Simulation summary

GGA-PBEsol run on ZrTi5N4O6 (space group Cm, monoclinic), +1% biaxial strain in the (001) plane, other dimensions held finished: calculated smallest direct gap = 1.639 eV
MACE-MPA-0 (machine-learned potential) run on CsCl-type ScRu, at 16 GPa (remark: without LO-TO splitting) finished: highest optical phonon frequency at Γ = 199 cm⁻¹
GGA-PBEsol run on ordered CdSe0.2Te0.8 (space group I-4, tetragonal) finished: electron band mass = 0.05 m_e
PBE+D3(BJ) run on WMoS4 (space group R3m), +3% uniaxial strain along [11-20] finished: lattice constant a = 3.162 Å, cell length c = 35.85 Å, D_calc = 6.435 g cm⁻³, mean NN distance = 2.395 Å, smallest first-neighbour distance of sulfur = 2.391 Å, largest S–ligand distance in the first coordination shell = 2.423 Å
r²SCAN run on Nb2Mo2Se5Te3 (space group Pm, monoclinic) finished: near-Fermi-level density of states (DOS, window half-width ≈ 0.4 eV) = 0.376 states/eV per atom
r²SCAN run on PtSSe (space group Cm) finished: near-Fermi-level density of states (DOS, window half-width ≈ 0.4 eV) = 0.118 states/eV per atom
r²SCAN+D4 run on zinc-blende aluminium nitride finished: cell volume per atom = 10.3 Å3/atom; vs experimental value: AlN (P63mc): volume = 10.43 Å³/atom (diffraction)
r²SCAN run on Zn3Sb2 (trizinc diantimonide) (space group Pn-3m, cubic) finished: cell volume per atom = 24.8 Å3/atom
PBE+U run on rutile nickelous fluoride, -2.4% biaxial strain in the (001) plane finished: net spin moment = 0.00 μB/atom
SevenNet-l3i5 (machine-learned potential) run on TiTaW (space group Imma, orthorhombic), -2.4% uniaxial strain along [001] finished: ΔE vs. the undeformed cell = 4.173 meV per atom, uniaxial stress (tension positive) = -3.296 GPa
GGA-PBE run on HfWO5 (space group Pmn2_1, orthorhombic) (remark: doubtful) finished: harmonic average of the effective mass of holes over crystal directions = 4.114 m_e
GGA-PBE run on Ti6Ni7Al16 (space group Fm-3m) finished: lattice constant a = 11.81 Å
HSE06@PBE run on ordered Ge1.5Si1.5N4 (space group Pm, monoclinic), +2% uniaxial strain along [001] finished: calculated smallest direct gap = 4.492 eV
GGA-PBE run on cubic chromium(III) nitride (remark: not the ground state) finished: net spin moment = 1.23 μB/atom
HSEsol run on CsScSeTe (space group Pmm2, orthorhombic) finished: calculated energy gap = 2.20 eV
HSE06@PBE run on Ga5AlN6 (space group Cm), +4.5% biaxial strain in the (100) plane, other dimensions held finished: calculated smallest direct gap = 2.397 eV